DFT results

Sn$_{3}$CdO$_{4}$ (No. 12) by HSE06@PBE → theoretical band gap 1.67 eV
Ta$_{2}$WMo$_{2}$ (No. 69), -1.6% uniaxial strain along [001] by GGA-PBEsol → volume 16.1 Å³ per atom
ordered Mg$_{0.2}$Zn$_{0.8}$O (No. 160) by r²SCAN → theoretical lowest direct band-gap energy E$_{dir}$ 1.451 eV; vs experiment: Mg0.2Zn0.8O (alloy, Fm-3m): smallest direct gap 4.73 eV (film, abstract says band gap)
NaBiSe2 (R-3m) by r²SCAN → theoretical band gap 1.47 eV
Cu$_{2}$S (No. 224), +1.5% biaxial strain in the (001) plane by LDA → volume 18.7 Å³ per atom; vs experiment: unstrained Cu2S (P43212): volume 15.02 Å³/atom (diffraction)
Al$_{3}$As$_{2}$Sb (No. 156), -4.5% biaxial strain in the (11-20) plane, other dimensions held by GGA-PBE → energy relative to the unstrained structure 52.08 meV atom⁻¹, average in-plane stress (σ$_{xx}$ + σ$_{yy}$)/2 (tensile > 0) -7.846 GPa
Mg2CdZnO4 (P4/mmm), -1% uniaxial strain along [110] by GGA-PBE → mean strain normal to the load axis 0.276 %
Zr$_{2}$VRu$_{3}$Si$_{3}$ (No. 38) by TPSS → magnetization M 0.16 Bohr magnetons per atom
β-Mn$_{2}$V$_{2}$O$_{7}$ by r²SCAN (remark: doubtful) → theoretical band gap 0.46 eV; vs experiment: band gap 1.75 eV (beta, monoclinic thortveitite-like, powder, UV-vis diffuse reflectance)
ordered CdSe$_{0.5}$Te$_{0.5}$ (No. 156) by PW91 → theoretical lowest direct band-gap energy E$_{dir}$ 0.250 eV
GaAl$_{2}$PAs$_{2}$ (No. 119), +3% biaxial strain in the (001) plane, other dimensions held by GW (G0W0@PBE) → theoretical band gap 1.65 eV
LiNbO3-type MgSiO$_{3}$ by HSE → theoretical lowest direct band-gap energy E$_{dir}$ 7.487 eV; vs experiment: MgSiO3 (enstatite, Pbca): band gap 8.8 eV (300 K, normal-incidence specular reflectance)
LiAgCl$_{2}$ (No. 166) by r2SCAN+rVV10 → CBM effective mass 0.41 m0
FeMn2Ti2O8 (Cmce) by PBE+U → volume 12.0 Å³ per atom
WVS2Se2 (P3m1), +2% (0001) biaxial strain by r2SCAN+rVV10 → theoretical band gap 0.00 eV
NiPd (No. 166) by LDA → D(E) averaged from about 0.2 eV below to about 0.2 eV above E$_{F}$ 1.701 states/eV per atom, average band velocity magnitude at E$_{F}$ 2.541 10⁵ m/s, spin polarization near E$_{F}$ -61.76 %, highest spin magnetic moment among all atomic sites 0.762 μ_B
ordered Sn$_{0.5}$Ge$_{0.5}$O$_{2}$ (No. 30) by HSE06@PBE → theoretical lowest direct band-gap energy E$_{dir}$ 3.159 eV
KCaZrTaO$_{6}$ (No. 216) by WC → CBM effective mass 0.46 m0
Cu4ClI3 (Cm), at 2 GPa by GGA-PBEsol → longest center-to-vertex distance in the Cl coordination polyhedron 2.367 Å, volume change -3.665 %
K$_{2}$TaNbO$_{6}$ (No. 123), -1% biaxial strain in the (001) plane by GGA-PBEsol → energy relative to the unstrained structure 4.379 meV atom⁻¹, average in-plane stress (σ$_{xx}$ + σ$_{yy}$)/2 (tensile > 0) -5.212 GPa
Al$_{2}$InGa$_{3}$As$_{6}$ (No. 157) by GGA-PBEsol → lattice constant a 6.998 Å, unit cell dimension c 6.661 Å, mass density 4.864 g/cm^3, average nearest-neighbor distance ⟨d$_{NN}$⟩ 2.463 Å, shortest bond length from As to its first coordination sphere 2.433 Å, longest center-to-vertex distance in the As coordination polyhedron 2.626 Å
Be3MnAu3Cd (R3) by GGA-PBEsol → mass density 11.79 g/cm^3, average nearest-neighbor distance ⟨d$_{NN}$⟩ 2.436 Å, lattice constant a 7.091 Å, unit cell dimension c 7.624 Å, ⟨d$_{NN}$⟩ (Cd site, 10-fold coordination) 2.728 Å
SnPtS$_{4}$, 2D sheet, +2% uniaxial strain along a shortest lattice vector by r²SCAN → CBM effective mass 0.53 m0
ordered GaTe$_{0.5}$S$_{0.5}$ (No. 166) by GGA-PBEsol → D(E) averaged from about 0.2 eV below to about 0.2 eV above E$_{F}$ 0.438 states/eV per atom, average band velocity magnitude at E$_{F}$ 8.461 10⁵ m/s